ZrPbO₂Se [P4/mmm], at 10 GPa | DFT (PBE) (remark: doubtful: the cell may not be fully relaxed) | volumetric change -8.399 %
ordered In₀.₅Ga₀.₅Se₀.₅Te₀.₅ [P4mm] | optB88-vdW | mean magnitude of the group velocity on the Fermi surface 7.855 10⁵ m/s
KBe2BO3F2 [R-3c], -1.2% uniaxial strain along [0001] | DFT (PBEsol) | atomic volume 12 Å³/atom; vs measured: unstrained KBe2BO3F2 (R-3c): volume 11.75 Å³/atom (291 K, diffraction)
LiKS [P6₃/mmc] | DFT (PBE) | formation energy per atom -1.2 eV atom⁻¹
molybdenum diselenide (MoSe₂), freestanding sheet, +3% biaxial strain in its plane | DFT (PBEsol) | calculated bandgap energy 1.3 eV
Sn₂AuAg₅ [Pm] | PET-OMat-S (machine-learned potential) | atomic volume 19 Å³/atom
Cd3In2SiO8 [Cm] | DFT (PBE) | atomic volume 14 Å³/atom
Al₂YLaO₆ [P3̄m1] | DFT (r2SCAN) | atomic volume 13 Å³/atom
ordered In₀.₅Ga₀.₅Se [P3̄m1], +1.2% biaxial strain in the (0001) plane | PBE+D3(BJ) (remark: doubtful: the gap is so narrow that the bands may be inverted) | direction-averaged hole mass m_h (harmonic mean) 0.083 m_0
MoPt2Si3 [Pmc21] | DFT (r2SCAN) | DOS near E_F (about ±0.4 eV) 0.204 states/eV per atom
C54-titanium disilicide, +0.75% uniaxial strain along [100] | MACE-MPA-0 (machine-learned potential) | atomic volume 14 Å³/atom; vs measured: unstrained TiSi2 (Fddd): volume 14.14 Å³/atom (diffraction)
ordered In₀.₅GaAl₀.₅O₃ [Cm] | DFT (r2SCAN) (remark: doubtful: it includes the strain energy of another functional's geometry) | formation energy per atom -2.2 eV atom⁻¹
HfTaNb2C4 [C2/m], -1% biaxial strain in the (001) plane | DFT (PBEsol) | lattice parameter a 10.42 Å | b lattice parameter 3.136 Å | lattice parameter c 5.520 Å | theoretical density 11.10 g/cm³ | average nearest-neighbor distance ⟨d_NN⟩ 2.214 Å | shortest Nb–neighbor distance in the first coordination shell 2.205 Å
Ga2TeSe, sheet, +1% uniaxial strain in its plane, at right angles to a shortest lattice vector | DFT (LDA) (remark: doubtful) | electron affinity 4.6 eV
trirutile magnesium tantalate | DFT (PBEsol) | atomic volume 11 Å³/atom; vs measured: volume 11.38 Å³/atom (diffraction)
BiYNa [I4/mmm], -4.5% biaxial strain in the (001) plane | MACE-MPA-0 (machine-learned potential) | strain energy E_s 40.35 meV atom⁻¹ | mean in-plane stress (negative in compression) -5.432 GPa
Ga₂In₅NAs₆ [R3m] | GFN1-xTB (tight binding) | atomic volume 24 Å³/atom
FeBiSc₂O₆ [Cm], -2% biaxial strain in the (001) plane | DFT (PBE) | maximum spin magnetic moment on a single atom 4.309 μ_B
SnTiS₄ [P3̄m1], on the lattice of HfSnS4 | hybrid DFT (HSE06) | calculated minimum vertical band gap 1.349 eV
ordered Na₀.₅Li₀.₅VO₂ [P3̄m1], on the lattice of NaLiNb2O4 | GW (G0W0 from PBE) | calculated bandgap energy 0.7 eV
ordered W₀.₅Mo₀.₅SSe [P3m1], +2% uniaxial strain along [11-20] | r²SCAN0 | calculated bandgap energy 1.2 eV; vs measured: W0.5Mo0.5SSe (alloy, P63/mmc): optical gap 1.74 eV (nanostructure, UV-Vis absorbance)
InCu7O4 [C2/m], -1% biaxial strain in the (100) plane | DFT (PBEsol) | atomic volume 14 Å³/atom
PtCs₂C₂ [P3̄m1] | DFT (PBE) | CBM effective mass 0.35 m_0
aluminum diboride (AlB₂) [P6/mmm] | rSCAN | atomic volume 8 Å³/atom
lithium disilicate (Li₂Si₂O₅) [Ccc2], +1% biaxial strain in the (001) plane | DFT (PBEsol) | CBM effective mass 0.55 m_0
WTiAs₂ [Imm2], -0.5% biaxial strain in the (010) plane | DFT (PBEsol) (remark: without LO-TO splitting) | highest Γ-point phonon frequency 345 cm^-1
cuprite copper(I) oxide | DFT (PBE) | atomic volume 13 Å³/atom; vs measured: volume 12.97 Å³/atom (diffraction)
Ti2NbN3 [I4/mmm], +2.4% biaxial strain in the (001) plane | DFT (PBEsol) | calculated bandgap energy 0.0 eV
NbTiGe₂ [Cmmm] | revPBE | DOS near E_F (about ±0.2 eV) 0.513 states/eV per atom | mean magnitude of the group velocity on the Fermi surface 4.178 10⁵ m/s
AlIn₂P₂As [P3m1] | DFT (PBEsol) | Hill shear modulus 33.97 GPa | modulus of elasticity (Hill average) 87.40 GPa | C11 119.4 GPa | C12 45.19 GPa | C13 38.34 GPa
InAuCl₄ [C2/m] | GW (G0W0 from PBE) | calculated minimum vertical band gap 2.484 eV
yttrium tantalate (YTaO₄) [P4̄m2] | DFT (r2SCAN) | formation energy per atom -3.4 eV atom⁻¹; vs measured: YTaO4 (M' monoclinic, P2/c): formation enthalpy -2067 kJ/mol (powder, 298 K, oxide melt solution calorimetry with literature oxide enthalpies)